Crystal	Space group	Case	Theory	Remark	Result	experiment
orthorhombic calcium cobalt aluminum silicide (Ca3Co5Al2Si5)	Imm2, no. 44	-	r2SCAN meta-GGA	-	volume 16 Å³ per atom	-
monoclinic gallium niobium molybdenum oxide (GaNbMoO7)	Pc, no. 7	-	r2SCAN+rVV10	-	density 5.47 g/cm³; energy above competing phases 45 meV/atom; cohesive energy 5.94 eV/atom	-
Y2CuTe4	Fd-3m	(310) surface	r2SCAN meta-GGA	-	surface energy 0.3 J/m²	-
tetragonal Mn-Co compound MnCo3	P4/mmm, no. 123	(111) face	r2SCAN meta-GGA	-	surface energy 2.4 J/m²	-
Ti3Nb2Mn6Zn	P-1	double counting: fixed, bands: r2scan, kelvin: 600	r2SCAN+DMFT at 600 K with a fixed double counting, paramagnetic	-	paramagnet's gap by DMFT 0.0 eV; paramagnet's largest lasting local moment along one axis by DMFT 0.81 μB; largest instantaneous local moment along one axis by DMFT 2.24 μB	-
PaNiAg4	P2/m	-	r2SCAN meta-GGA	the magnetic order is undecided	net magnetic moment 0.0 μB per atom	-
monoclinic platinum tungsten selenide (PtWSe3)	P2_1/c, no. 14	-	r2SCAN+rVV10	-	net magnetic moment 0.0 μB per atom	-
ScNbO4	I41md	-	r2SCAN meta-GGA	-	density 4.70 g/cm³; energy above competing phases 38 meV/atom; cohesive energy 6.96 eV/atom	-
Co2TiIn	Pmma	-	PBEsol+DMFT at 600 K with a fixed double counting, paramagnetic	-	paramagnet's gap by DMFT 0.0 eV; mass enhancement by DMFT 1.74; electronic heat capacity coefficient γ by DMFT, per formula unit 27.6 mJ/(mol K²); largest instantaneous local moment along one axis by DMFT 1.65 μB; paramagnet's largest lasting local moment along one axis by DMFT 0.63 μB	-
tetragonal bismuth copper oxide (BiCu4O4)	P4/mmm, no. 123	-	r2SCAN+rVV10	-	net magnetic moment 0.0 μB per atom	-
CuZr2N3	R3m	(01-18) surface	r2SCAN meta-GGA	-	surface energy 1.4 J/m²	-
Co2ZnSi	P4/mmm	(102) surface	r2SCAN meta-GGA	-	surface energy 2.0 J/m²	-
Sc2Sn2O5	Pc	-	r2SCAN+rVV10	-	calculated band gap 1.7 eV	-
cubic Rb-Au compound RbAu	P-43n, no. 218	-	r2SCAN meta-GGA	-	net magnetic moment 0.0 μB per atom	-
hexagonal BNi6Si2	P-62m, no. 189	-	r2SCAN meta-GGA	-	bulk modulus 235 GPa	-
tetragonal Pa-Co compound PaCo2	I4_1/amd, no. 141	-	r2SCAN meta-GGA	-	net magnetic moment 0.3 μB per atom	-
cubic cesium sodium indium chloride (Cs2NaInCl6)	Fm-3m, no. 225	-	HSEsol	-	calculated least direct gap 4.58 eV; density 3.55 g/cm³; energy above competing phases -13 meV/atom	optical gap = 4.9 eV (powder, UV-vis absorption)
tetragonal Fe-Al compound Fe4Al9	P4/mmm, no. 123	-	r2SCAN meta-GGA	-	largest atomic moment 2.29 μB; magnetisation 0.00 T; size of the spin polarisation at Fermi level 0.00 %; lead of parallel spins over the best other order -61 meV per magnetic atom	-
InSn3Sb	C2/m	element: Sn	r2SCAN+rVV10, calibrated	-	isomer shift of ¹¹⁹Sn 2.02 mm/s	-
monoclinic yttrium iron sulfide (Y2FeS5)	P2_1/c, no. 14	-	r2SCAN+rVV10	-	largest atomic moment 3.51 μB; magnetisation 0.00 T; lead of parallel spins over the best other order -221 meV per magnetic atom	-
triclinic titanium copper silicide (TiCu3Si3)	P-1, no. 2	-	r2SCAN meta-GGA	-	net magnetic moment 0.0 μB per atom	-
monoclinic C2N4Zr	C2/c, no. 15	-	r2SCAN+rVV10	-	density 4.32 g/cm³; energy above competing phases 52 meV/atom; cohesive energy 6.42 eV/atom	-
Ba2Ta4Se3S5	Pm	-	r2SCAN+rVV10	-	volume 23 Å³ per atom	-
V3Tc3MnRu	R-3m	double counting: fixed, kelvin: 600	r2SCAN+DMFT at 600 K with a fixed double counting, paramagnetic	-	paramagnet's gap by DMFT 0.0 eV; largest instantaneous local moment along one axis by DMFT 2.91 μB	-